Ba2PbO3 (Immm) | HSE06 | theoretical minimum direct energy gap: 3.26 eV
ReAsTe (Pmn2₁, no. 31) | HSE06 | theoretical minimum direct energy gap: 0.26 eV | theoretical SOC-corrected band gap: 0.00 eV
gallium orthovanadate (I4̄, no. 82) | HSE06 | theoretical minimum direct energy gap: 5.28 eV
tricalcium divanadate (C2/m, no. 12) | HSE06 | theoretical minimum direct energy gap: 5.25 eV [expt.: Ca3V2O8 (R3c): band gap = 3.55 eV (powder, UV-vis diffuse reflectance)]
Sb2Se3 (P-3m1) | HSE06+D3 | theoretical minimum direct energy gap: 0.22 eV | theoretical SOC-corrected band gap: 0.08 eV | calculated density: 6.13 g/cm^3 | formation energy with respect to competing phases: 31 meV atom⁻¹ [expt.: Sb2Se3 (Pnma): smallest direct gap = 1.22 eV; Sb2Se3 (orthorhombic, Pnma): density = 5.81 g/cm³; Sb2Se3 (phase not stated): band gap = 1.2 eV (direct, approximate)]
Te₂ICl (C2/m, no. 12) | HSE06+D3 | theoretical minimum direct energy gap: 1.40 eV | calculated density: 5.52 g/cm^3
Bi₅O₄S₂Cl₃ (I4mm, no. 107) | HSE06 | theoretical minimum direct energy gap: 1.31 eV
TiK₄Se₄ (Pnma, no. 62) | HSE06 | theoretical minimum direct energy gap: 3.25 eV
WCdBa₂O₆ (R3̄, no. 148) | HSE06 | theoretical minimum direct energy gap: 4.85 eV | calculated density: 7.61 g/cm^3 | formation energy with respect to competing phases: -29 meV atom⁻¹
Cs3SbO3 (P213) | r2SCAN | theoretical minimum direct energy gap: 3.57 eV
Sr2Pb (Pnma) | HSE06 | theoretical minimum direct energy gap: 0.28 eV
Ca₃SbI₃ (Pm3̄m, no. 221) | HSE06 | theoretical minimum direct energy gap: 2.06 eV